DFT results

Pt3Rh [No. 59]
functional: DFT (PBEsol)
mean density of states in a window of roughly ±0.2 eV centred on EF: 1.994 states/eV per atom
shear modulus (VRH average): 80.00 GPa
polycrystalline Young's modulus (Hill): 219.5 GPa
ν (Hill average): 0.372
longitudinal wave velocity of the polycrystalline aggregate: 4.496 km/s
aggregate shear-wave velocity VS: 2.032 km/s
lab value: Pt3Rh (alloy, Fm-3m): Young's modulus 201.3 GPa (compiled from Darling)

NiRu2Sn [No. 123]
functional: DFT (PBEsol)
mass density: 11.15 g cm⁻³
average nearest-neighbor distance: 2.639 angstrom
lattice constant a: 4.249 angstrom
lattice constant c: 3.129 angstrom
average Ru-site bond length (12 nearest neighbors): 2.761 angstrom

oxammite (C2H10N2O5), at 8 GPa
functional: HSE06+D3(BJ)
electron effective mass: 1.43 mₑ

CoGeMo [No. 62]
functional: AM05
mean density of states in a window of roughly ±0.4 eV centred on EF: 0.902 states/eV per atom